DFT results

PET-OMat-S (machine-learned potential) run on tetragonal Hf3VCN3 (I4mm, No. 107) finished: atomic volume = 11 Å³/atom
GGA-PBEsol run on MgSiAs2 (R-3m), +1% biaxial strain in the (0001) plane finished: atomic volume = 19 Å³/atom
MACE-MPA-0 (machine-learned potential) run on EuPdCdIn (F-43m) finished: atomic volume = 24 Å³/atom
GGA-PBE run on B2 cobalt monosilicide finished: atomic volume = 11 Å³/atom
LDA run on trigonal HfSSe (P3m1, No. 156), (0001) in-plane biaxial strain of +1.5% finished: atomic volume = 23 Å³/atom
GGA-PBEsol run on fluorite cadmium difluoride (Fm-3m, No. 225), (001) in-plane biaxial strain of -1.2% finished: atomic volume = 13 Å³/atom; vs experiment: unstrained CdF2 (Fm-3m): volume = 13.03 Å³/atom (diffraction)
GGA-PBEsol run on trigonal Ga2PAs (P3m1, No. 156) finished: atomic volume = 22 Å³/atom
LAK run on trigonal GaAlAs2 (P3m1, No. 156), (0001) in-plane biaxial strain of +3.6% finished: atomic volume = 25 Å³/atom
MACE-MPA-0 (machine-learned potential) run on rock-salt cobalt monohydride finished: atomic volume = 6 Å³/atom
GGA-PBEsol run on B2NP (P3m1) finished: atomic volume = 9 Å³/atom
PBE+D3(BJ) run on Nb2SSe3 (P3m1) finished: atomic volume = 21 Å³/atom
PW91 run on rhombohedral In2PAs (R-3m, No. 166) finished: atomic volume = 23 Å³/atom
PET-OMat-S (machine-learned potential) run on tetragonal AlCu (P4/mmm, No. 123) (remark: doubtful: it relaxed to a cell whose proportions differ from the given one's by over 8%) finished: atomic volume = 13 Å³/atom; vs experiment: AlCu (C2/m): volume = 14.03 Å³/atom (diffraction)
r2SCAN+rVV10 run on fluorite zirconium(IV) oxide finished: atomic volume = 11 Å³/atom; vs experiment: volume = 10.99 Å³/atom (diffraction)
MACE-MPA-0 (machine-learned potential) run on trigonal Co2Pd (P-3m1, No. 164), (0001) in-plane biaxial strain of -2% finished: atomic volume = 12 Å³/atom
GGA-PBEsol run on orthorhombic CsNaCl2 (Cmcm, No. 63) finished: atomic volume = 30 Å³/atom
PET-OMAD-S (machine-learned potential) run on tetragonal MoGaAs (I4mm, No. 107), (110) in-plane biaxial strain of +1.6% finished: atomic volume = 15 Å³/atom
GGA-PBE run on B2 TiRu (Pm-3m) finished: atomic volume = 15 Å³/atom; vs experiment: volume = 14.47 Å³/atom (diffraction)
GGA-PBEsol run on rhombohedral caesium hexafluoroarsenate (R-3, No. 148) finished: atomic volume = 18 Å³/atom
GGA-PBEsol run on orthorhombic InAu3Se2 (Pmma, No. 51) finished: atomic volume = 27 Å³/atom
PET-OMAD-S (machine-learned potential) run on In2AlBSb4 (Cm) finished: atomic volume = 28 Å³/atom
GGA-PBE run on trigonal Sb3AlB2P6 (P31m, No. 157) finished: atomic volume = 20 Å³/atom
PET-OMat-S (machine-learned potential) run on orthorhombic Sr2WO5 (Pnma, No. 62) finished: atomic volume = 14 Å³/atom
PET-OMAD-S (machine-learned potential) run on Mo2PtAg (Pmm2), -1% uniaxial strain along [001] finished: atomic volume = 15 Å³/atom